First-principles data

Cs2SnF4 (space group Pmmn); r²SCAN; theoretical band gap 4.0 eV
La3CuSiS7 (space group #173); HSE06; theoretical band gap 2.7 eV
copper aluminum ditelluride (CuAlTe2) (space group #26); r²SCAN; theoretical band gap 1.2 eV [experimental value: CuAlTe2 (chalcopyrite, I-42d): band gap 2.06 eV (300 K)]
La6C2As5H6 (space group R-3m); r2SCAN+D4; theoretical band gap 0.0 eV
Ag7BeHgIn23As16Se16 (space group P1); HSEsol; theoretical band gap 0.4 eV
Ca3MgO4 (space group #217); HSE06; theoretical band gap 5.6 eV
Na2VO3 (space group #36); r²SCAN; theoretical band gap 0.9 eV
BaAl2Ge2 (space group #164); HSE06; theoretical band gap 0.0 eV
GdIn3Ga8ClF35 (space group #1); HSE06; theoretical band gap 5.2 eV
sulfur trioxide trimer (S3O9) (space group #160); HSE06; theoretical band gap 7.5 eV
copper indium telluride (CuInTe2) (space group #122); DD-r2SCANH with spin-orbit coupling; theoretical band gap 0.7 eV [experimental value: band gap 0.95 eV]
gadolinium pyrogermanate (Gd2Ge2O7) (space group #12); HSE06; theoretical band gap 5.8 eV
V2AlB6 (space group P6/mmm); r²SCAN; theoretical band gap 0.0 eV
CsAgTe (space group #63); HSEsol; theoretical band gap 2.4 eV
ZnSn(BO3)2 (space group R-3); r²SCAN; theoretical band gap 3.9 eV
GaRhTeO6 (space group P42nm); HSE06; theoretical band gap 2.5 eV